Simulation summary

[PBE] trigonal LaLu2O6Ti (space group P3m1, #156): volume = 13 Å³ per atom
[AM05] cubic RuSi (space group F-43m, #216): volume = 18 Å³ per atom
[PET-OMAD-S (machine-learned potential)] monoclinic GaO7ScSi2 (space group C2, #5): volume = 11 Å³ per atom
[MACE-MPA-0 (machine-learned potential)] tetragonal Mg3O5Zn2 (space group I4/mmm, #139), P = 20 GPa: volume = 9 Å³ per atom
[CHGNet 0.3.0 (machine-learned potential)] Sr3FeMoO7 (space group I4mm): volume = 14 Å³ per atom
[r2SCAN] tetragonal O5TiW (space group I4mm, #107): volume = 17 Å³ per atom
[SevenNet-l3i5 (machine-learned potential)] HfTiO4 (space group C2/m): volume = 13 Å³ per atom
[MACE-MPA-0 (machine-learned potential)] hexagonal Gd2O2S (space group P-3m1, #164): volume = 17 Å³ per atom [experiment: volume = 17.12 Å³/atom (diffraction)]